DFT results

formula; space group; case; functional; result; experiment
CeCuSi; P6_3/mmc, #194; -; AM05+SOC; net moment 0.27 μB/atom; saturation moment per atom 0.4 μB (powder, 4.2 K, magnetization to 35 T extrapolated to zero field)
HfTiSe3; P2_1/m, #11; -; r²SCAN; computed band gap 0.00 eV; -
Zr2Ti2IrCu; Pmm2; 2 + 2 superlattice; r²SCAN; volume 17.4 Å³/atom; -
TiNi2Pt2; P2/m; 1 + 1 superlattice; PBEsol+DMFT; "largest lasting moment of a d shell in the paramagnet 0.373 μB; largest instantaneous moment of a d shell 1.632 μB; mass enhancement of the quasiparticles 1.654"; -